First-principles data

- rhombohedral AuGaSTe (No. 160), (11-20) surface, 8.5 Å film: MS2 (remark: doubtful: it includes the strain energy of another functional's geometry) surface energy 0.08 J/m²
- Ga6Te3Se2S, freestanding sheet: DFT-LDA (remark: doubtful) ionization potential 5.04 eV
- Li2CO3 (C2/m): DFT (PBE) theoretical band gap 4.51 eV [experiment: Li2CO3 (C2/c): optical gap = 7.5 eV (roughly, between 7.1 and 7.6 eV by the onset's assumed shape, at 295 K, by reflection electron energy loss spectroscopy)]
- monoclinic ordered Hf0.5Zr0.5Se2 (No. 11), P_Se defect (next to 2 Hf and 1 Zr), 4.17% P: PBE+D3(BJ) lattice constant a 8.804 Å, lattice constant b 3.723 Å, lattice constant c 8.796 Å, mean distance from the doped site to its 3 nearest neighbours 2.532 Å, change in volume per atom -1.382 %